DFT results

formula; symmetry; case; functional; mean atomic volume [Å³ per atom]; lab value
Co6Ga2N; I4/mmm; -; r²SCAN; 11; -
Cs3CuWS5; Pnma; -; r2SCAN+rVV10; 33; -
Sb2SeS2; Pnma; -; r2SCAN+rVV10; 26; -
InAlF4; P4/mbm; -; r2SCAN+rVV10; 13; -
LiCuTe; F-43m; -; r2SCAN+rVV10; 19; -
NiIn3V4O16; C2/m; -; r2SCAN+U; 13; -
Co2Ga2SnGe; R3m; -; PBEsol; 16; -
KCa2PdSbO6; C2/c; -; r2SCAN+rVV10; 14; -
LaSc2O4; Cmcm; -; r²SCAN; 13; -
CoRhGe2; C2/m; -; r²SCAN; 14; -
HfMn2; R-3m; -; r²SCAN; 16; HfMn2 (P63/mmc): volume 14.79 Å³/atom (diffraction)
La4FeCo3Si4; P-42m; -; r²SCAN; 20; -
Y5GaTe5; C2/m; -; r2SCAN+rVV10; 31; -
AuInS2; R-3m; -; r²SCAN; 20; -
TaS2 (tantalum(IV) sulfide); P-6c2; -; r2SCAN+rVV10; 20; TaS2 (Fmm2): volume 35.06 Å³/atom (diffraction)
SnGe4Si3; P-43m; -; HSE06; 23; -
RbNaSnGeO5; P21/c; -; r2SCANh; 17; -
BiP9; P21/c; -; HSE06; 28; -
Sr2Ca7(O2)(OH)16; C2/m; -; r²SCAN; 12; -
Hf3GaB3Sb2; P321; -; PBEsol; 16; -
Sm2YAu3Sb4; Cc; -; r²SCAN; 25; -
Ti2CdN; R-3m; -; r²SCAN; 14; -
HfZr2O6; P42/mnm; -; HSE06; 13; -
NaBe7Ge7PN16; P1; -; r2SCANh; 9; -
Hg13Te12; P-42m; spin-restricted; r2SCAN+rVV10; 34; -
Ba3GeNb32O56; P1; -; r²SCAN; 12; -
ScAl; R-3m; -; r²SCAN; 20; -
CrRhTe2; P-3m1; -; r²SCAN; 21; -
InRe3N6; P31; -; r²SCAN; 12; -
Zr4Ge2Bi; Cmce; -; r²SCAN; 21; -
ScClF2; Pmmn; -; HSE06+D3; 18; -
B5C2N5; Pmma; -; r²SCAN; 9; -